Simulation summary

## Ag3SF2 (C2/m)
SevenNet-0 (machine-learned potential) results
volume: 16.8 Å³/atom

## MnAl2S2Se2 (#1)
M08-HX results
largest spin moment on one atom: 4.511 μB

## TaZnAl2 intermetallic (#139)
SevenNet-l3i5 (machine-learned potential) results
elastic constant C44: 50.02 GPa
Poisson's ratio (Hill average): 0.370
longitudinal speed of sound in a polycrystal: 4.802 km/s
transverse speed of sound in a polycrystal: 2.183 km/s
elastic Debye temperature: 293.0 K

## Mg3CdSSeTe2 (#8), at 1 GPa
DFT (r2SCAN) results
static dielectric constant: 7.7

## silver indium bismuth iodide AgIn2BiI6 (#146)
AM05 results
volume: 40.1 Å³/atom

## Hf4PtPd (P4/mmm)
PET-MAD-S 1.6 (machine-learned potential) results
volume: 19.3 Å³/atom

## Ga5PSb4 (#160)
DFT (PBEsol) results
bulk modulus: 56 GPa

## lithium cadmium iodide Li2CdI4 (#65)
DFT (PBEsol) results
volume: 30.0 Å³/atom

## Ti6CN5 (#164)
DFT (PBEsol) results
lowest optical phonon at the zone centre (negative if imaginary): 132.1 cm⁻¹
resistivity from phonons at 300 K (in the basal plane): 16.17 μΩ cm
resistivity from phonons at 300 K (along c): 20.11 μΩ cm
electron-phonon coupling constant λ: 0.588
electrons' mean free path at 300 K: 4.940 nm

## CoCuNi2 intermetallic (#10)
DFT (r2SCAN) results
density of states within about 0.4 eV of the Fermi level: 0.987 states/eV per atom
spin polarisation near the Fermi level: -68.39 %
shear modulus (Hill average): 82.22 GPa
Young's modulus (Hill average): 217.1 GPa
highest zone-centre vibration of the computed cell: 298.0 cm⁻¹
largest spin moment on one atom: 1.984 μB

## rubidium indium thallium selenide RbIn2TlSe4 (#187), (10-10) plane strained biaxially by +1%
SCAN+rVV10 results
volume: 27.8 Å³/atom

## Rh2PtAl3 intermetallic (#123)
HSEsol results
volume: 13.3 Å³/atom

## Sc3SnTe2 (Immm)
DFT (r2SCAN) results
lowest optical phonon at the zone centre (negative if imaginary): 68.65 cm⁻¹

## Sc3CoNi2 intermetallic (#123)
LDA+SOC results
magnetic moment: 0.02 μB/atom

## rubidium lithium thallium antimonide RbLiTlSb (#160)
WC results
formation energy: -0.38 eV/atom

## ZnTiPt6 intermetallic (#123)
hybrid DFT (HSE06) results
bulk modulus: 247 GPa

## V2RhGa intermetallic (#123)
MS-PBEl results
formation energy: -0.42 eV/atom

## ZnGa2ZrN4 (I-4)
DFT (PBEsol) results
formation energy: -0.70 eV/atom

## B3 aluminum antimonide, (110) plane strained biaxially by +1.5%
PET-OMAD-S (machine-learned potential) results
volume: 29.8 Å³/atom
lab value: unstrained AlSb (F-43m): volume = 28.86 Å³/atom (diffraction)

## Ru2GeZn (#123)
hybrid DFT (HSE06) results
elastic Debye temperature: 440.0 K

## MgCaAuAg intermetallic (#216)
hybrid DFT (HSE06) results
remark: without LO-TO splitting
highest zone-center phonon: 219 cm-1

## IrNiCu (P3m1), on the lattice of CoNiCu
hybrid DFT (HSE06) results
density of states within about 0.2 eV of the Fermi level: 0.364 states/eV per atom
spin polarisation near the Fermi level: 6.36 %
largest spin moment on one atom: 1.028 μB

## BaMgYWO6 (#8)
DFT (r2SCAN) results
volume: 13.3 Å³/atom

## Pd4SnBi intermetallic (#216), keeping the Ag4SnBi lattice
hybrid DFT (HSE06) results
calculated band gap: 0.00 eV